crystal  symmetry  case  method  remark  result  lab value
ordered Sb₂Se₀.₅Te₂.₅  C2/m, monoclinic  (010) face, 6.3-Å-thick slab  GGA-PBE  -  workfunction 4.83 eV  -
GdVO₄ (gadolinium orthovanadate)  I4₁/amd, tetragonal  (110) face, 10.3-Å-thick slab  CHGNet 0.3.0 (machine-learned potential)  -  γ_surf 0.56 J/m²  -
MoSSe  Cm, monoclinic  sheet, 1-layer  HSE06@PBE  doubtful  valence band maximum below the vacuum level 5.53 eV  -
ordered Rb₀.₅Li₀.₅F  C2/c, monoclinic  (001) face, 3.9-Å-thick slab  HSE06@PBE  -  calculated electronic band gap 6.98 eV  -
ordered Mo₀.₅W₀.₅S₂  Cm, monoclinic  sheet, 2L  PBE+D3(BJ)  doubtful  electron affinity (EA) 4.05 eV  -
Nb₂Mo₃  -  (100) film, ≈13-Å-thick layer, film plane {211} in the underlying cubic frame  LDA  -  near-Fermi-level density of states (DOS, window half-width ≈ 0.2 eV) 0.762 states/eV per atom  -
CsRbSb₂O₆  Fm3̄m, cubic  Tl_{Rb}, 1 in every 4 substituted  r²SCAN+rVV10  doubtful  near-Fermi-level density of states (DOS, window half-width ≈ 0.4 eV) 0.084 states/eV per atom  -
La₅YTa₂O₁₄  C2/m, monoclinic  -  r²SCAN  -  harmonic average of the effective mass of holes over crystal directions 2.188 m_0  -
CoCu₂  -  (001) film, slab thickness of about 11 Å  GGA-PBEsol  -  near-Fermi-level density of states (DOS, window half-width ≈ 0.2 eV) 0.895 states/eV per atom; electron spin polarization in an energy window around EF -62.98 %; maximum local spin moment 1.674 Bohr magnetons  -
GaS (gallium monosulfide)  R3̄m, rhombohedral  sheet, 3L  PBE0@PBE  -  calculated minimum direct band gap 3.320 eV  GaS (3-layer polytype, R-3m): band gap 2.55 eV (film, room-temperature photoluminescence)
TlGaAlP₃  Imm2, orthorhombic  (010) face, 8.0-Å-thick slab  LDA  -  electron affinity (EA) 4.20 eV  -
PdPtSbI  P3m1, trigonal  (112̄0) face, 4.2-Å-thick slab  GGA-PBE  -  γ_surf 0.27 J/m²  -